At the DFT-LDA level, Ba2PtHgN [P4/mmm] shows a density of states within about 0.2 eV of the Fermi energy of 0.657 states/eV per atom, a G_Hill of 27.72 GPa, a Young's modulus E in the Hill approximation of 73.22 GPa, an elastic modulus C11 of 99.19 GPa, an elastic modulus C12 of 25.07 GPa and an elastic modulus C13 of 42.73 GPa.

At the HSE06 hybrid DFT level, NiAl3 [Pmmm] (-2.4% biaxial strain in the (010) plane, other dimensions held) shows a density of states within about 0.2 eV of the Fermi energy of 0.291 states/eV per atom and an average electron speed at the Fermi level of 9.844 10⁵ m/s.

At the MACE-MPA-0 (machine-learned potential) level, HfV6P4 [P-6m2] shows a volume of 13.5 Å³ per atom.

According to HSE06 hybrid DFT, wurtzite-derived beta-copper gallium oxide (ε_[001] = -2.4%, uniaxial) has a strong optical absorption onset E_onset at 10 μm⁻¹ of 2.831 eV, a reflectivity at 589 nm of 15.42 %, an index of refraction at 589 nm of 2.246, a 589 nm extinction coefficient of 0.294, an index of refraction at 193 nm of 1.924 and a 193 nm extinction coefficient of 0.716.

At the r2SCAN meta-GGA level, CoPtNi4 [C2/m] shows a density of states within about 0.2 eV of the Fermi energy of 0.898 states/eV per atom, a spin polarization near the Fermi level of -68.80 % and a maximum spin magnetic moment on a single atom of 2.011 Bohr magnetons.

At the r2SCAN meta-GGA level, Mg2PSb3 [Cmc2_1] shows a B_0 of 40 GPa.

At the SevenNet-l3i5 (machine-learned potential) level, Cu4Ag3Sn3 [P3m1] shows a volume of 19.4 Å³ per atom.

According to r2SCAN+D3(BJ), 1T-silicon ditelluride (ε_[1-100] = +2.4%, uniaxial) has a mean ε_trans of -0.812 %.

At the DFT (PBEsol) level, CrCo5 [Cmmm] (remark: doubtful) shows a ΔH_f of 0.04 eV/atom.

According to r2SCAN meta-GGA, Ni5Cu7 [P3m1] (under biaxial strain of +1.2% in the (0001) plane) (remark: doubtful: the run may have ended in a false, metastable or unconverged electronic or spin state) has a spin polarization near the Fermi level of -37.90 %.

According to r2SCAN+D3(BJ), C12H11Cl3CoN6 [P-1] (at 0.5 GPa) has a min. optical phonon freq. at Γ (imag. as negative) of 20.82 cm⁻¹.

At the DFT (PBEsol) level, BaCu2O2 [I41/amd] shows a volume of 16.0 Å³ per atom. Experimentally, it has a volume of 16.48 Å³/atom (diffraction).